DFT results

* W3BP2 (P-62m, no. 189): PBE atomic volume 13.6 Å3/atom
* TaReCoGe (F-43m), no spin: r2SCAN atomic volume 14.2 Å3/atom
* Er3Ni2Ga2Si2 (Amm2, no. 38): r2SCAN atomic volume 17.4 Å3/atom
* Gd2Os5Ga9 (I4/mmm, no. 139): r2SCAN atomic volume 15.9 Å3/atom
* Na2Al2Sb2O7 (P-3, no. 147): PBE atomic volume 15.6 Å3/atom
* Lu7Pd2Te2 (Imm2, no. 44): PBE atomic volume 25.8 Å3/atom [experiment: volume = 25.34 Å³/atom (diffraction)]
* Na7Fe3O4S4 (P-4, no. 81): r2SCAN atomic volume 16.8 Å3/atom
* KLuHgTe3 (Cmcm): r2SCAN atomic volume 34.1 Å3/atom
* LaCuW2O8 (P-1, no. 2): r2SCAN atomic volume 13.9 Å3/atom
* Cs2BaEuI6 (P3, no. 143): PBE atomic volume 61.2 Å3/atom
* Cs6PtSeI2 (P4/nmm, no. 129): r2SCAN+rVV10 atomic volume 46.5 Å3/atom
* La3CrAs5 (P63/mcm, no. 193): r2SCAN atomic volume 23.2 Å3/atom